Task: estimate the PET-OMat-S (machine-learned potential) result for Mg2Hg5STe6 (space group R3m, no. 160).
Answer: volume 34.7 Å^3/atom

Task: estimate the BEEF-vdW result for Sn2NiF6 (space group P-3, no. 147).
Answer: volume 15.5 Å^3/atom

Task: estimate the SevenNet-0 (machine-learned potential) result for YTl2BiSeS3 (space group Pm).
Answer: volume 28.1 Å^3/atom

Q: What does DFT-PBEsol give for Hf2TaN2 (space group R-3m, no. 166)?
A: The volume is 13.2 Å^3/atom.

Q: What does DFT-PBEsol give for RuGa2 (space group Fddd, no. 70) (+2% biaxial strain parallel to (100))?
A: The volume is 14.2 Å^3/atom.

Q: What does hybrid DFT (HSE06) give for Pb6Se3TeS2 (space group C2/m)?
A: The volume is 29.3 Å^3/atom.

Q: What does hybrid DFT (HSE06) give for Rh3Ir (space group Pm-3m, no. 221)?
A: The volume is 13.6 Å^3/atom.

Task: estimate the PET-OMat-S (machine-learned potential) result for Rb2SBr4 (space group I4/mmm, no. 139).
Answer: volume 40.2 Å^3/atom

Task: estimate the PET-OMAD-S (machine-learned potential) result for PbHfO3 (space group R3m, no. 160).
Answer: volume 14.1 Å^3/atom
As measured, PbHfO3 (Pbam) has a volume of 13.97 Å³/atom (diffraction).

Q: What does r2SCAN+D3(BJ) give for rhombohedral LaGaO3 (space group R-3c, no. 167) (uniaxial [1-100] strain of +3.6%)?
A: The volume is 11.9 Å^3/atom.
Measurements on unstrained LaGaO3 (R-3c) find a volume of 11.91 Å³/atom (diffraction).

Q: What does DFT (r2SCAN) give for PtNi (space group R-3m, no. 166)?
A: The volume is 13.4 Å^3/atom.

Q: What does PBEsol+U give for LaRuAsO (space group P4/nmm, no. 129)?
A: The volume is 17.6 Å^3/atom.

Task: estimate the revTPSS result for Be (space group P63/mmc).
Answer: volume 7.9 Å^3/atom
Experimentally, it has a volume of 8.11 Å³/atom (diffraction).

Task: estimate the SevenNet-0 (machine-learned potential) result for Ta2AgCu5 (space group P4/mmm).
Answer: volume 13.9 Å^3/atom

Q: What does vdW-DF3-opt1 give for MgIn2 (space group Cmmm, no. 65)?
A: The volume is 23.8 Å^3/atom.

Task: estimate the r2SCAN+D3(BJ) result for Rh3P3I5Cl (space group P31m, no. 157).
Answer: volume 24.8 Å^3/atom

Q: What does DFT (r2SCAN) give for InZn2 (space group I4/mmm, no. 139)?
A: The volume is 18.2 Å^3/atom.

Task: estimate the DFT (LDA) result for Bi3SbS4F4 (space group Pm, no. 6).
Answer: volume 17.8 Å^3/atom

Q: What does DFT (r2SCAN) give for Ti4AuZnC2 (space group P-6m2, no. 187)?
A: The volume is 13.8 Å^3/atom.

Task: estimate the SevenNet-l3i5 (machine-learned potential) result for Ni4AuSn3 (space group P4/mmm, no. 123).
Answer: volume 15.5 Å^3/atom

Q: What does DFT (r2SCAN) give for ordered TaAs1.5P0.5 (space group P1, no. 1)?
A: The volume is 17.5 Å^3/atom.

Task: estimate the DFT (r2SCAN) result for ordered Sn3.5Ge1.5Pb (space group P3m1, no. 156).
Answer: volume 33.1 Å^3/atom

Q: What does PET-OMAD-S (machine-learned potential) give for In3AlP2Sb2 (space group Cmm2, no. 35)?
A: The volume is 28.3 Å^3/atom.

Task: estimate the PET-OMat-S (machine-learned potential) result for orthorhombic CsPbBr3 (space group Pnma, no. 62).
Answer: volume 40.5 Å^3/atom
In experiments on it, the volume is 39.66 Å³/atom (293 K, diffraction).